As measured, unstrained Ag3Sb (Pmm2) has a volume of 18.93 Å³/atom (diffraction). Within r2SCAN+rVV10, Ag3Sb (Pmm2, #25) (-2% uniaxial strain along [001]) is found to have a volume of 19 Å³/atom.
Within r2SCAN meta-GGA, ZrCuSi2 (P4/nmm, #129) (-1% biaxial strain in the (001) plane) is found to have a volume of 15 Å³/atom.